Computed values

According to MACE-MPA-0 (machine-learned potential), Sb2O4Se [C2/m, No. 12] (pressurized to 6 GPa) has an atomic volume of 21.3 A^3/atom. According to DFT-PBE, NbCoAl2 [P4/mmm, No. 123] (spin polarisation off) (remark: doubtful: it includes the strain energy of another functional's geometry) has an energy difference ΔE relative to the calculation started from ferromagnetic (FM) order of 24.13 meV per Co atom. According to PET-OMAD-S (machine-learned potential), monoclinic HfO2 [P21/c, No. 14] (+2% [010] uniaxial strain, lateral dimensions fixed) has a total energy per atom referenced to zero strain of 5.667 meV per atom and a uniaxial tensile stress (negative in compression) of 7.870 GPa. At the PET-MAD-S 1.6+D3(BJ) (machine-learned potential) level, rock-salt SrSe (pressurized to 4 GPa) shows an atomic volume of 28.1 A^3/atom. When SrSe (Fm-3m) at ambient pressure is measured, the volume is 30.23 Å³/atom (diffraction). At the SevenNet-l3i5 (machine-learned potential) level, AgGaOS [P3m1] shows a formation energy of -0.55 eV/atom. At the DFT-PBE level, CaPbZr2O6 [Pmm2, No. 25] (remark: doubtful: it includes the strain energy of another functional's geometry) shows a formation energy of -2.90 eV/atom. At the WC level, Na2HgO2 [I4/mmm] (+0.8% biaxial strain in the (001) plane) shows a calculated min. direct gap of 1.822 eV. At the DFT-PBEsol level, rhombohedral BaTiO3 [R3m] (+1.5% biaxial strain in the (0001) plane) shows an a-axis length of 5.743 Å, a c-axis lattice parameter of 6.925 Å, a density ρ of 5.874 g/cm^3, a ⟨d_NN⟩ of 2.057 Å, a shortest bond length from O to its first coordination sphere of 1.878 Å and a distance from O to its farthest first-shell neighbor of 1.878 Å. Experimentally, unstrained BaTiO3 (phase not stated) has a density of 6.011 g/cm³ (annealed commercial powder, X-ray diffraction). Experimentally, unstrained BaTiO3 (rhombohedral, R3m) has a = 5.656, c = 6.951 Å (hexagonal axes). According to PBE0, rutile GeO2 has a calculated min. direct gap of 4.269 eV. In experiments on it, the band gap is 4.68 eV (rutile, 10 K, optical absorption). At the EAM (force field) level, FeCo9 [Amm2, No. 38] (-1% [010] uniaxial strain) shows an atomic volume of 11.1 A^3/atom. According to DFT (LDA), ordered Cd0.5Hg0.5ZrS3 [R32, No. 155] (-0.8% (0001) biaxial strain) (remark: doubtful) has a harmonic mean of the directional hole effective masses of 0.638 m_0. According to DFT (LDA), In3As2Sb [I-4m2, No. 119] has a formation energy of -0.14 eV/atom. At the DFT-r2SCAN level, Sr2PdO3 [Immm] shows a wavenumber of the lowest-lying optical phonon at the Brillouin zone centre (negative if imaginary) of -90.18 cm^-1. According to rSCAN, ordered SnS1.25Se0.5Te0.25 [Cm, No. 8] (remark: doubtful: it includes the strain energy of another functional's geometry) has a formation energy of -0.40 eV/atom. According to DFT-PBEsol, PbSi5C6 [P31m, No. 157] has an ε(0) of 12.5. According to PET-OMat-S (machine-learned potential), NaSb [P21/c, No. 14] has an atomic volume of 30.6 A^3/atom. In experiments on it, the volume is 29.80 Å³/atom (diffraction). At the DFT-PBEsol level, ordered AlTa0.5Nb0.5S4 [C2, No. 5] (-3% (001) biaxial strain) shows a CBM effective mass of 0.79 m_0. At the rSCAN level, Ba2SnTiO6 [P4mm, No. 99] (initial space group P4mm) shows a formation energy of -2.99 eV/atom. At the MACE-MPA-0 (machine-learned potential) level, NaCl-type SnS shows a bulk modulus K of 58 GPa. When SnS (alpha) is measured, the bulk modulus is 36.6 GPa. According to rev-vdW-DF2, BP [Fmm2] (remark: doubtful) has a lattice parameter b of 7.347 Å. At the DFT-PBE level, TiTaW2 [Cmm2, No. 35] shows an atomic volume of 16.8 A^3/atom. At the DFT-r2SCAN level, LuGa2AlO6 [R3, No. 146] shows a wavenumber of the lowest-lying optical phonon at the Brillouin zone centre (negative if imaginary) of 142.2 cm^-1. According to DFT (LDA), MgGeN2 [R3m, No. 160] (+1% (0001) biaxial strain) (remark: doubtful) has a wavenumber of the lowest-lying optical phonon at the Brillouin zone centre (negative if imaginary) of 168.9 cm^-1. According to MACE-MPA-0 (machine-learned potential), MgZnSiO4 [Imma] has a G_VRH of 69.51 GPa and a Young's modulus E in the Hill approximation of 182.4 GPa.